wurtzite GaAs by r2SCAN meta-GGA => cell volume per atom 22.8 Å³/atom; vs experiment: GaAs (F-43m): volume = 22.59 Å³/atom (diffraction)
Mg6S3SeTe2 (P3m1) by r2SCAN+D3(BJ) (remark: doubtful: it includes the strain energy of another functional's geometry) => E_form -1.39 eV atom⁻¹
alpha-MoSi2 (I4/mmm) by DFT (PBEsol) => K0 220 GPa; vs experiment: bulk modulus = 191.8 GPa (tetragonal, about 95% dense, 5.991 g/cc)
In2GaAlO6 (P-6m2), at 4 GPa by HSE06@PBE => calculated bandgap 3.88 eV
KScSn2O6 (Amm2) by SevenNet-l3i5 (machine-learned potential) => E_form -1.94 eV atom⁻¹
MoSeS (P-6m2), -0.75% biaxial strain in the (0001) plane by GFN1-xTB (tight binding) (remark: doubtful: it relaxed to a cell whose proportions differ from the given one's by over 8%) => orientationally averaged effective hole mass (harmonic average) 1.190 m₀, strain energy 1.148 meV/atom, average in-plane stress (tensile positive) -1.301 GPa
Co2Ni2Ag (R-3m) by PET-OMat-S (machine-learned potential) (remark: without LO-TO splitting) => highest optical phonon frequency at Γ 281 cm⁻¹
hcp Ag (P63/mmc) by DFT (PBEsol) => density of states within about 0.2 eV of the Fermi energy 0.286 states/eV per atom, mean Fermi speed 13.36 10⁵ m/s
NbWMo (P3m1), at 2 GPa by PW91 => density of states within about 0.2 eV of the Fermi energy 0.499 states/eV per atom, mean Fermi speed 7.778 10⁵ m/s
GeSi2N4 (Pm), -1.5% uniaxial strain along [010] by DFT (PBEsol) => a 7.764 Å, cell parameter along the b axis 2.922 Å, unit cell dimension c 7.790 Å, crystal density 3.998 g cm⁻³, average nearest-neighbor distance 1.745 Å, shortest Si–X distance (X in the first shell) 1.722 Å
Cd5S2Se2Te (I-4m2) by DFT (PBE) => CBM effective mass 0.06 m₀
Nb2RuNiSi2 (R-3m) by MACE-MPA-0 (machine-learned potential) => E_form -0.14 eV atom⁻¹
MgCdPI (P3m1), -0.5% biaxial strain in the (0001) plane by PBEsol+D3(BJ) (remark: without LO-TO splitting) => highest optical phonon frequency at Γ 403 cm⁻¹
Hf2TiO6 (P-3m1) by r2SCAN meta-GGA => CBM effective mass 2.24 m₀
HfNbTiO6 (P3m1) by DFT-LDA => cell volume per atom 9.8 Å³/atom
MgZnO2 (R-3m) by DFT (PBE) => cell volume per atom 9.9 Å³/atom
WAl (P-6m2), on the lattice of TiAl by rSCAN => calculated bandgap 0.00 eV
tetragonal SiS2, -3% uniaxial strain along [100] by DFT (PBEsol) => lowest zone-centre optic mode frequency (negative when imaginary) 114.9 cm⁻¹
tetragonal AgGaS2, +2% biaxial strain in the (001) plane by GLLB-SC => calculated bandgap 2.17 eV; vs experiment: unstrained AgGaS2 (I-42d): band gap = 2.64 eV (optical absorption edge)
Ti2ZrSnO8 (I-4) by PBE+D2 => calculated bandgap 2.42 eV
alpha-Li2O by r2SCAN meta-GGA => cell volume per atom 8.0 Å³/atom; vs experiment: volume = 8.18 Å³/atom (diffraction)
Sc2Se2Te, sheet by DFT (PBEsol) => lowest zone-centre optic mode frequency (negative when imaginary) 59.96 cm⁻¹
InBN2 (P3m1) by DFT (PBEsol) => a 3.040 Å, unit cell dimension c 5.195 Å, crystal density 6.135 g cm⁻³, average nearest-neighbor distance 1.704 Å
Ba3Si6N2O12 (P-3), +2% uniaxial strain along [1-100], other dimensions held by DFT (PBEsol) (remark: doubtful) => orientationally averaged effective hole mass (harmonic average) 1.842 m₀